BiSI (bismuth sulfide iodide) (C2/m, monoclinic) by HSE06+D3(BJ) -> theoretical lowest direct bandgap 2.162 eV; vs expt.: BiSI (Pnma): smallest direct gap = 1.63 eV (room-temperature photoluminescence peak)
chalcopyrite copper gallium telluride (I-42d, tetragonal), +1.5% uniaxial strain parallel to [110] by DD-PBE0 -> theoretical lowest direct bandgap 0.815 eV; vs expt.: unstrained CuGaTe2 (chalcopyrite, I-42d): band gap = 1.18 eV
Y2Ir2Cd (Immm, orthorhombic) by DFT-LDA -> electronic density of states near the Fermi level (within about 0.2 eV) 0.622 states/eV per atom
ZrTa2TiSi2 (Cm, monoclinic) by GGA-PBEsol -> shear sound speed (polycrystalline) 3.570 km s⁻¹, elastic Debye temperature θ_D 464.1 K
MgOCl (C2/m) by DD-r²SCANH -> theoretical band-gap energy 7.3 eV
Be4TeSe3 (Amm2, orthorhombic) by MACE-MPA-0 (machine-learned potential) -> atomic volume 20 Å³/atom
NiIn2 (I4/mcm) by PBEsol+DMFT -> largest local d moment surviving at long times in the paramagnet 0.036 Bohr magnetons, largest instantaneous d-shell magnetic moment 0.955 Bohr magnetons, quasiparticle mass enhancement 1/Z 1.158
scheelite-type LuVO4 (I41/a), +0.5% biaxial strain in the (110) plane by r²SCAN -> static k value 16
Pt4NbW3 (I4/mmm, tetragonal) by HSE12 (remark: without LO-TO splitting) -> highest phonon wavenumber at q = 0 (without LO–TO splitting) 214 1/cm
MgHg4STe4 (Imm2, orthorhombic), -3% uniaxial strain parallel to [001] by r²SCAN -> a-axis lattice constant 4.603 angstrom, lattice parameter b 4.630 angstrom, c 30.58 angstrom, volumetric mass density 6.978 g/cm³, mean nearest-neighbour (NN) spacing 2.737 angstrom, min. Hg–1NN distance 2.654 angstrom
Zr4TiZn (P4/mmm, tetragonal) by OFR2 -> electronic density of states near the Fermi level (within about 0.2 eV) 1.238 states/eV per atom
Ti5HfSb2 (P-4m2, tetragonal) by GGA-PBEsol -> atomic volume 18 Å³/atom